Computed values

Pb7Ge5O16 (space group Pm) was studied in DFT-PBEsol, where its electron band mass equals 0.37 m_0.

the TiHfSi₂O₈(010) surface (space group Immm) (film thickness 9.4 Å) was studied in HISS, where its electron affinity χ equals 6.05 eV.

Within PET-OMat-S (machine-learned potential), a neutral vacant Ni site (Va_Ni) in NiIrY₂ (space group Fm3̄m) (vs. pure elements, 32 atoms/cell) is found to have a defect formation energy of 0.34 eV.

PtYP (space group P6̄m2) was studied in sX-LDA, where its electronic density of states near the Fermi level (within about 0.4 eV) equals 0.320 states/eV per atom.

The (001) surface of CaMnF6 (space group Fm-3m) (8.1 Å film) was studied in DFT-HSE06, where its theoretical energy gap equals 5.08 eV.

Vanadium incorporated on the W sublattice in RuW₃ (space group Pm3̄n) (1/24 substitution) was studied in DFT-r2SCAN, where its lattice parameter a equals 4.971 Å, its mean distance between the dopant and its 14 nearest neighbours equals 2.869 Å and its relative change in volume per atom equals -0.540 %.

Within r²SCAN+D3(BJ), a neutral La-on-Sc antisite defect (La_Sc) in ZnSc₂La (space group P4/mmm) (32 atoms per supercell) is found to have an electronic density of states near the Fermi level (within about 0.4 eV) of 1.067 states/eV per atom.

Within DFT-r2SCAN, the AlCu₂(001) surface (space group Cmcm) (film thickness 6.4 Å) is found to have a mean nearest-neighbor separation of 2.530 Å, a vertical distance between the film's topmost and bottommost nuclei of 4.435 Å and a minimum distance between any two atoms of 2.524 Å.

Cr substituting for Si in MgSiO3 post-perovskite (space group Cmcm) (16.7% Cr) was studied in DFT-r2SCAN, where its net spin magnetic moment per cell equals 2 Bohr magnetons and its largest on-site spin moment equals 1.829 Bohr magnetons.

Within DFT-PBEsol, a neutral vacant Ir site (Va_Ir) (site 2 of 3) in CuIr₄La₂Si₃ (space group P4̄m2) (30 atoms per supercell) is found to have an electronic density of states near the Fermi level (within about 0.4 eV) of 0.526 states/eV per atom.

the PdY₂Ge(001) surface (space group P2₁/m) (film thickness 14.5 Å) was studied in r²SCAN+SOC, where its theoretical energy gap equals 0.00 eV.

A neutral As vacancy in Al4P2AsSb (space group Amm2) (32-atom cell) was studied in DFT-PBEsol (remark: doubtful: the moment doesn't fit the electron count, so bands are partly filled on this k-mesh), where its theoretical energy gap between occupied and unoccupied states equals 0.000 eV.

Within r²SCAN+rVV10, a (100)-oriented surface of rubidium tetrachlorochromate(II) (space group I4/mmm) (film thickness 9.9 Å) is found to have an electronic density of states near the Fermi level (within about 0.2 eV) of 0.131 states/eV per atom, an electron spin polarization in an energy window around EF of 100 % and a largest on-site spin moment of 3.694 Bohr magnetons.

Within rMS-RPBEl, a two-dimensional crystal of ScSiSe₃ (space group R3̄) (2L) is found to have a theoretical direct band gap of 1.620 eV.

Within DFT-r2SCAN, Au substituting for Ru (next to 6 Ru and 8 Zr) in Zr2Ru3In (space group P4/mmm) (1 in 12) is found to have an electronic density of states near the Fermi level (within about 0.4 eV) of 0.323 states/eV per atom.

Within DFT-HSE06, the AlGa₄P₄Sb(010) surface (space group Cm) (film thickness 3.9 Å) is found to have an ionization potential (IP) of 5.91 eV.

CoTa₄Si (space group P4/mcc) was studied in SevenNet-l3i5 (machine-learned potential), where its elastic stiffness coefficient c44 equals 51.48 GPa, its Hill-averaged Poisson ratio equals 0.393, its polycrystalline longitudinal sound velocity equals 4.235 km/s, its polycrystalline transverse sound velocity equals 1.777 km/s and its θD^el equals 237.2 K. Experimentally, CoTa4Si (P4/mcc) has a Debye temperature of 346 K (polycrystal, calorimetric, heat capacity at 0.6-10 K).

Within r²SCAN+rVV10, La₄SbTe₇ (space group P4̄m2) (remark: doubtful) is found to have an electronic density of states near the Fermi level (within about 0.4 eV) of 0.178 states/eV per atom.

The (11-20) surface of Ba2Pd6CuP (space group R-3m) (10.2 Å film) was studied in DFT-PBEsol, where its E_vac − EF equals 3.80 eV.

Within SG4, Ta incorporated on the Nb sublattice (Ta_Nb) (site 1 of 3) in RuNb₅ (space group C2/m) (1/20 substitution) is found to have an electronic density of states near the Fermi level (within about 0.4 eV) of 0.819 states/eV per atom.

Y substituting for Yb (site 1 of 3) in Yb7Au3 (space group P63mc) (1 in 28) was studied in BEEF-vdW, where its electronic density of states near the Fermi level (within about 0.4 eV) equals 0.636 states/eV per atom.

Within BEEF-vdW, a two-dimensional crystal of IrHgCl₆ (space group C2) (2L) is found to have a magnetization M of 0.12 μB/atom.

Within DFT-PBEsol, Ba2Sc2Cu2Te3Se3 (space group Cm) is found to have an average volume per atom of 26.1 Å³ per atom.

A two-dimensional crystal of SnSb₃Te₆ (space group Cm) (2L) was studied in HSE06+D3(BJ), where its theoretical energy gap equals 0.00 eV.

A sheet of In2SSeTe (space group Cm) (3 layers) was studied in HSE06+D3(BJ) (remark: doubtful), where its E_vac − EF equals 5.24 eV.

Within DFT (LDA), the InCdAsS(112̄0) surface (space group R3m) (film thickness 8.5 Å) (remark: doubtful: it includes the strain energy of another functional's geometry) is found to have a surface formation energy of 0.54 J/m2.

Within DFT-PBEsol, a neutral Cu-on-Nb antisite defect (Cu_Nb) (next to 1 Cu and 13 Nb) in CuNb₃ (space group P4/nmm) (32-atom supercell, Cu-rich conditions) is found to have a defect formation energy of 0.69 eV.

the V₂TiC₂(112̄0) surface (space group R3̄m) (film thickness 5.9 Å) was studied in DFT-PBEsol, where its E_vac − EF equals 3.67 eV.

the CuMg₅(101̄0) surface (space group P6̄2m) (film thickness 18.4 Å) was studied in rVV10, where its E_vac − EF equals 3.56 eV.

Within DFT-r2SCAN, BiSO₃F (space group P2₁/m) (remark: without LO-TO splitting) is found to have a maximum zone-center phonon frequency (no LO-TO splitting) of 965 cm⁻¹.

AlFeRu₂ (space group R3̄m) was studied in DFT-PBEsol, where its lattice parameter a equals 4.172 Å and its lattice constant c equals 10.22 Å.

Mg incorporated on the Lu sublattice (Mg_Lu) (site 2 of 2) in ZnLu₂O₄ (space group C2/m) (1/8 substitution) was studied in DFT-r2SCAN (remark: doubtful: it includes the strain energy of another functional's geometry), where its ΔE_sub equals 5.14 eV.